{"compound": "monoclinic CdZnW2O8 (cadmium zinc tungsten oxide)", "space_group": "P2", "system": "vanadium dopant on a W site (6-fold site), 1 in every 4 substituted", "method": "DFT (PBEsol)", "remark": "doubtful: the moment doesn't fit the electron count, so bands are partly filled on this k-mesh", "M_tot per cell [μB]": 0.811, "maximum local spin moment [μB]": 0.071}
{"compound": "(0001) beta-Si3N4 surface", "space_group": "P6_3/m", "system": "4.4 Å slab", "method": "DFT (PBE)", "surface energy [J m⁻²]": 2.85, "observed": "Si3N4 (phase not stated): mean surface energy 1.8 J/m² (powder, clean, not oxidised)"}
{"compound": "tetragonal Hf2TaC3 (hafnium tantalum carbide)", "space_group": "I4/mmm", "system": "(001) face, 20.4 Å slab", "method": "DFT (PBEsol)", "work function φ [eV]": 3.53}
{"compound": "cubic La4BiSb3 (lanthanum bismuth antimonide)", "space_group": "Pm-3m", "system": "Te dopant on a Bi site (Te_{Bi}), 1 in every 4 substituted", "method": "MACE-MPA-0 (machine-learned potential)", "ΔE_sub [eV]": -1.56}
{"compound": "Cs4Sn3PbBr12", "space_group": "Im-3m", "method": "PET-OMat-S+D3(BJ) (machine-learned potential)", "formation enthalpy [eV per atom]": -1.51}
{"compound": "trigonal Ga1 In1 Se1 Te1", "space_group": "P3m1", "method": "SevenNet-0+D3(BJ) (machine-learned potential)", "remark": "without LO-TO splitting", "highest-frequency Γ mode without LO–TO splitting [1/cm]": 239}
{"compound": "trigonal SnGe15 (tin germanide)", "space_group": "P3m1", "system": "As dopant on a Ge site (As_{Ge}) (site 5 of 15), 1 in every 45 substituted", "method": "MACE-MPA-0 (machine-learned potential)", "ΔE_sub [eV]": 0.05}
{"compound": "trigonal C1 Ge1 Si1 Sn1", "space_group": "P3m1", "method": "DFT (PBE)", "a [Å]": 3.747, "c-axis lattice parameter [Å]": 6.236, "volumetric mass density [g/cc]": 5.068, "average distance from each atom to its closest neighbor [Å]": 2.117, "shortest interatomic contact [Å]": 1.915}
{"compound": "TaNbN2", "space_group": "Imm2", "method": "DFT (PBEsol)", "V/N [Å³/atom]": 10.6}
{"compound": "In2Ga2AlP5", "space_group": "Cm", "system": "neutral P vacancy (site 4 of 5), 30-atom cell", "method": "DFT-LDA", "calculated widest gap in the density of states around E_F [eV]": 0.244, "calculated energy of the lowest unoccupied state relative to the highest occupied state [eV]": 0.000}
{"compound": "La2YScO6", "space_group": "R3", "method": "r2SCAN meta-GGA", "remark": "doubtful: it includes the strain energy of another functional's geometry", "E_mix (ref. Y3ScO6 and La3ScO6, both R3) [meV/atom]": -48.63}
{"compound": "BaPtSi (barium platinum silicide)", "system": "slab model of the (001) surface, about 10 Å thick, orientation given in the ordered crystal's axes, with gallium in place of the outermost platinum", "method": "DFT-LDA", "work function φ [eV]": 3.32}
{"compound": "orthorhombic SnSe", "space_group": "Pnma", "method": "rev-vdW-DF2", "a [Å]": 11.72, "unit-cell parameter b [Å]": 4.209, "c-axis lattice parameter [Å]": 4.439, "volumetric mass density [g/cc]": 6.000, "average distance from each atom to its closest neighbor [Å]": 2.777, "average spacing between neighboring layers [Å]": 5.858, "observed": "a = 11.516, b = 4.151, c = 4.446 Å (295 K, powder XRD, on the paper's own axes), density 6.18 g/cm³ (theoretical (fully dense) density)"}
{"compound": "tetragonal C1 Ge2 Si5", "space_group": "I-4", "system": "Mg dopant on a Si site (Mg_{Si}) (next to 4 Si), 1 in every 20 substituted", "method": "r2SCAN meta-GGA", "remark": "doubtful: the moment doesn't fit the electron count, so bands are partly filled on this k-mesh", "M_tot per cell [μB]": 0.664, "maximum local spin moment [μB]": 0.033}
{"compound": "tetragonal HgGa2Te4 (mercury gallium telluride)", "space_group": "I-42m", "method": "r2SCAN meta-GGA", "VRH shear modulus G [GPa]": 16.45, "isotropic Young's modulus in the Voigt–Reuss–Hill (VRH) scheme [GPa]": 42.18, "single-crystal elastic constant C11 [GPa]": 50.99, "single-crystal elastic constant C12 [GPa]": 35.48, "single-crystal elastic constant C13 [GPa]": 20.71, "single-crystal elastic constant C33 [GPa]": 41.45}
{"compound": "TaNb2MoAl12", "space_group": "Pmmm", "system": "neutral Mo-on-Nb antisite, 32-atom cell", "method": "DFT (PBEsol)", "density of electronic states g(E) within roughly 0.4 eV on either side of the Fermi level [states/eV per atom]": 0.343}
{"compound": "tetragonal PbSn4Se5 (lead tin selenide)", "space_group": "I4/mmm", "system": "As dopant on a Se site (As_{Se}) (next to 4 Pb and 2 Sn), doped with 20% arsenic", "method": "DFT (PBE)", "a [Å]": 4.251, "c-axis lattice parameter [Å]": 30.34, "average distance from the impurity site to the 6 nearest atoms [Å]": 2.976, "atomic volume change ΔΩ/Ω_0 [%]": -2.613}
{"compound": "MoAlB MAB phase", "system": "Ga dopant on an Al site (Ga_{Al}), 1 in every 10 substituted", "method": "DFT (PBE)", "remark": "doubtful: it includes the strain energy of another functional's geometry", "ΔE_sub [eV]": 0.47}
{"compound": "(010) monoclinic B2 In1 N4 Y1 surface", "space_group": "Cm", "system": "5.8 Å slab", "method": "DFT (PBE)", "CBM depth below vacuum [eV]": 3.53}
{"compound": "trigonal Cs5RbCl6 (cesium rubidium chloride)", "space_group": "P-3m1", "system": "neutral Cs vacancy (V_{Cs}) (site 1 of 3), 36-atom supercell, referenced to the pure elements", "method": "DFT (PBEsol)", "E_form [eV]": 5.30}
{"compound": "monoclinic intermetallic Ta5NbW6", "space_group": "Cm", "method": "PET-OMat-S (machine-learned potential)", "V/N [Å³/atom]": 17.1}
{"compound": "Ni2GeSi", "space_group": "P21/m", "system": "(010) surface, 6.8 Å film", "method": "DFT (PBEsol)", "work function φ [eV]": 4.71}
{"compound": "orthorhombic MgCd3O4 (magnesium cadmium oxide)", "space_group": "Amm2", "system": "(010) face, 13.0 Å slab", "method": "PBE+D3(BJ)", "calculated band-gap energy [eV]": 0.60}
{"compound": "Al4In2WO12", "space_group": "P1", "method": "DFT (PBEsol)", "remark": "doubtful", "conduction-band effective mass [m0]": 2.32}